Task: estimate the DFT (PBEsol) result for Ca<sub>4</sub>Cu (No. 63).
Answer: shear modulus μ 12 GPa and E-modulus 30 GPa

Q: What does r²SCAN+rVV10 give for SnGeTe<sub>2</sub> (No. 160)?
A: The shear modulus μ is 24 GPa and the E-modulus is 58 GPa.

Task: estimate the r2SCAN meta-GGA result for FeCo<sub>4</sub> (No. 87).
Answer: shear modulus μ 71 GPa and E-modulus 192 GPa

Q: What does r2SCAN meta-GGA give for Fe<sub>6</sub>SiB<sub>2</sub> (No. 189)?
A: The shear modulus μ is 107 GPa and the E-modulus is 276 GPa.

Q: What does r2SCAN meta-GGA give for MgZnGa<sub>2</sub> (No. 123)?
A: The shear modulus μ is 23 GPa and the E-modulus is 61 GPa.

Q: What does r2SCAN meta-GGA give for rock-salt YS?
A: The shear modulus μ is 49 GPa and the E-modulus is 126 GPa.
Experimentally, YS (Fm-3m) has a shear modulus of 48.88 GPa (NaCl type, polycrystal) and a Young's modulus of 125.5 GPa (single crystal, isotropic average of ultrasonic single-crystal elastic constants).

Task: estimate the r²SCAN+rVV10 result for CaSn<sub>4</sub>Te<sub>5</sub> (No. 71).
Answer: shear modulus μ 28 GPa and E-modulus 71 GPa

Q: What does r2SCAN meta-GGA give for Ag<sub>2</sub>SiSe<sub>3</sub> (No. 9)?
A: The shear modulus μ is 16 GPa and the E-modulus is 42 GPa.

Task: estimate the r2SCAN meta-GGA result for MnSb3 (Im-3).
Answer: shear modulus μ 29 GPa and E-modulus 70 GPa

Task: estimate the r2SCAN meta-GGA result for Nb<sub>3</sub>S<sub>4</sub> (No. 176).
Answer: shear modulus μ 52 GPa and E-modulus 133 GPa

Task: estimate the r2SCAN meta-GGA result for orthorhombic LaBO<sub>3</sub>.
Answer: shear modulus μ 52 GPa and E-modulus 135 GPa

Q: What does r2SCAN meta-GGA give for NdIr<sub>2</sub>B<sub>2</sub> (No. 70)?
A: The shear modulus μ is 57 GPa and the E-modulus is 156 GPa.

Task: estimate the r2SCAN meta-GGA result for Ca7Tl3N2 (Cmmm).
Answer: shear modulus μ 33 GPa and E-modulus 80 GPa

Q: What does r2SCAN meta-GGA give for Ag<sub>6</sub>MnTaSe<sub>8</sub> (No. 216)?
A: The shear modulus μ is 9 GPa and the E-modulus is 23 GPa.

Task: estimate the r2SCAN meta-GGA result for Er2Ti2O7 (Fd-3m).
Answer: shear modulus μ 114 GPa and E-modulus 290 GPa

Task: estimate the r²SCAN+rVV10 result for olivine-type Cd<sub>2</sub>GeO<sub>4</sub> (No. 62).
Answer: shear modulus μ 39 GPa and E-modulus 105 GPa

Q: What does r2SCAN meta-GGA give for WFeB (No. 62)?
A: The shear modulus μ is 178 GPa and the E-modulus is 441 GPa.

Task: estimate the r2SCAN meta-GGA result for MgHgSeS (No. 156).
Answer: shear modulus μ 16 GPa and E-modulus 44 GPa

Q: What does r2SCAN meta-GGA give for Tb<sub>6</sub>As<sub>5</sub> (No. 12)?
A: The shear modulus μ is 49 GPa and the E-modulus is 119 GPa.

Task: estimate the r2SCAN meta-GGA result for MgSc<sub>2</sub>S<sub>3</sub> (No. 12).
Answer: shear modulus μ 58 GPa and E-modulus 145 GPa

Q: What does r2SCAN meta-GGA give for CdZn<sub>3</sub>O<sub>4</sub> (No. 156)?
A: The shear modulus μ is 31 GPa and the E-modulus is 87 GPa.

Task: estimate the r²SCAN+rVV10 result for Pb3(BO3)2 (C2/m).
Answer: shear modulus μ 17 GPa and E-modulus 44 GPa

Q: What does r²SCAN+rVV10 give for ZnIn<sub>4</sub>P<sub>4</sub>S (No. 160)?
A: The shear modulus μ is 33 GPa and the E-modulus is 85 GPa.

Task: estimate the r²SCAN+rVV10 result for PtAu2Sn4 (C2/m).
Answer: shear modulus μ 33 GPa and E-modulus 89 GPa